* Si5C in P3m1, no. 156, +1.6% biaxial strain in the (0001) plane: DFT-r2SCAN volume 17 Å³/atom
* alpha-quartz SiO2 in P3221, no. 154: Tersoff (force field) volume 14 Å³/atom [experiment: volume = 13.03 Å³/atom (diffraction)]
* HfTiO4 in I41md, no. 109, +2.4% uniaxial strain along [001]: DFT-r2SCAN volume 12 Å³/atom
* BaPdF6 in Fm-3m, no. 225: SevenNet-l3i5 (machine-learned potential) volume 23 Å³/atom
* PdSO4 in C2/c: DFT-PBEsol volume 14 Å³/atom
* rock-salt GaN in Fm-3m, +1.5% biaxial strain in the (110) plane: DFT-r2SCAN volume 10 Å³/atom [experiment: unstrained GaN (P63mc): volume = 11.52 Å³/atom (diffraction)]
* TiNb2Si2C5 in P3m1, no. 156: DFT-HSE06 volume 12 Å³/atom
* SbN9 in R-3, no. 148, at 8 GPa: PET-OMat-S+D3(BJ) (machine-learned potential) volume 12 Å³/atom
* Al4PAs3 in P-4m2, no. 115, +3% biaxial strain in the (001) plane: DFT-PBEsol volume 23 Å³/atom
* Hg5Zn2Se7 in I-4m2, no. 119: DFT-PBEsol volume 27 Å³/atom
* BaMg2SeS2 in Immm, +1.5% uniaxial strain along [001]: DFT-PBEsol volume 24 Å³/atom
* Ca2RuZn6 in P-3m1, no. 164: DFT-PBEsol volume 18 Å³/atom
* Mg2Pb3S3Se2 in R-3m, -1% biaxial strain in the (10-10) plane: DFT (LDA) volume 23 Å³/atom
* La2AgAuIn2Ga4 in C2, -1.6% biaxial strain in the (001) plane: PET-OMat-S (machine-learned potential) volume 22 Å³/atom
* orthorhombic VIr, -2.4% uniaxial strain along [010]: DFT-HSE06 volume 13 Å³/atom [experiment: unstrained VIr (Cmmm): volume = 13.67 Å³/atom (diffraction)]
* Sn3SeS5 in R3, no. 146, -2.25% uniaxial strain along [11-20]: PET-OMAD-S+D3(BJ) (machine-learned potential) volume 21 Å³/atom
* PbHg3ZnTe5 in R3m, no. 160: SOGGA11 volume 39 Å³/atom
* Fr2BaSrF6 in Fm-3m, +1% biaxial strain in the (111) plane: PET-MAD-S 1.6 (machine-learned potential) volume 24 Å³/atom
* Ru2Al3 in I4/mmm, -1% uniaxial strain along [100]: r2SCAN+rVV10+SOC volume 13 Å³/atom
* CrPt2Ni in P4/mmm, no. 123: r2SCAN+rVV10 volume 13 Å³/atom
* Ca2Rh3Mg in R-3m: DFT-HSE06 volume 18 Å³/atom
* La2In2O2Se3S in Pmc21: r2SCAN+D3(BJ) volume 21 Å³/atom
* ZrTiV10 in C2/m, no. 12: BEEF-vdW volume 15 Å³/atom
* La2PdSi3 in Pmm2, no. 25, +2% biaxial strain in the (001) plane: PET-MAD-S 1.6 (machine-learned potential) volume 23 Å³/atom
* CoPt2Cu3 in Cmcm, no. 63: DFT-HSE06 (remark: doubtful) volume 13 Å³/atom
* 2H-YCuO2 in P63/mmc, no. 194, +1.6% uniaxial strain along [0001]: DFT-PBEsol volume 15 Å³/atom
* Pb4ZnS5 in I4, no. 79: r2SCAN+rVV10+SOC volume 24 Å³/atom
* Ti3Rh in Cmcm, no. 63: DFT-PBEsol volume 15 Å³/atom
* hcp Cd: MACE-MPA-0 (machine-learned potential) volume 23 Å³/atom [experiment: volume = 21.59 Å³/atom (diffraction)]
* double perovskite Ba2LuTaO6: BEEF-vdW volume 15 Å³/atom
* Pd2CuZn in Cmmm, no. 65: DFT-PBEsol volume 13 Å³/atom
* LaAu2ZnGe in I-4m2, no. 119: r2SCAN+SOC volume 21 Å³/atom